DFT results

CdN<sub>4</sub>H<sub>8</sub>Cl<sub>2</sub> in C2/m by PBEsol -> m<sub>h</sub>* (harmonic average over directions) 1.668 m_e, median optical excitation energy 9.524 eV
CuAuBi<sub>2</sub>Te<sub>6</sub> in Cm, +2.4% uniaxial strain parallel to [001] by HISS+SOC (remark: doubtful: the gap is so narrow that the bands may be crossed or inverted) -> calculated electronic band gap 0.1 eV
Ga<sub>2</sub>Sb<sub>2</sub>Se<sub>3</sub>Te<sub>3</sub> in Imm2, same cell size and shape as Sc<sub>2</sub>Sb<sub>2</sub>Se<sub>3</sub>Te<sub>3</sub> by r2SCAN -> average nearest-neighbour interatomic distance 2.774 Å, mean distance between the gallium site and the 6 closest atoms 2.751 Å
WMoCr2C2 in Pm by LDA -> enthalpy of formation -0.1 eV atom⁻¹
Al<sub>2</sub>S<sub>3</sub> in I4<sub>1</sub>md by PET-OMAD-S (machine-learned potential) -> bulk elastic modulus 31 GPa
ZrMoWO<sub>8</sub> in Cm by PBEsol -> volume per atom 17 Å³ per atom
Cu<sub>6</sub>CoNi in P-6m2 by MACE-MPA-0 (machine-learned potential) -> volume per atom 12 Å³ per atom
Mg<sub>2</sub>Ni<sub>3</sub>Si Laves phase by MS2 -> electronic density of states near the Fermi level (within about 0.2 eV) 0.377 states/eV per atom
CuVF<sub>6</sub> in R-3 by CHGNet 0.3.0 (machine-learned potential) -> lowest optical phonon frequency at Γ (imaginary shown as negative) 51.58 cm-1
TiCu3Al2 in P63/mmc by PBEsol -> elastic constant C<sub>33</sub> 234.0 GPa, elastic constant C<sub>44</sub> 56.86 GPa, Poisson's ratio (Voigt–Reuss–Hill average) 0.298, longitudinal sound velocity v<sub>l</sub> (polycrystalline) 6.095 km/s, v<sub>t</sub> (polycrystal) 3.272 km/s, Debye temperature from elastic constants 458.5 K
Sc6Fe3Zn3BC2 in C2/m by PBEsol -> volume per atom 15 Å³ per atom
WP2 in Cmc21, +6.75% shear strain between [001] and [100] by PBEsol+SOC -> calculated electronic band gap 0.0 eV; vs lab value: unstrained WP2 (Cmc21): band gap 0 eV (a metal, no gap)
MnO in R-3m by LDA+U -> total magnetic moment per atom 0.0 μB per atom
BrI in F-43m by rev-vdW-DF2 -> volume per atom 50 Å³ per atom
SrMnSn in P4/nmm, at 1.5 GPa by PBEsol -> total magnetic moment per atom 0.0 μB per atom
CdZnTe2 in R3m, -3% biaxial strain in the (0001) plane by bond-order (force field) -> lowest optical phonon frequency at Γ (imaginary shown as negative) 60.54 cm-1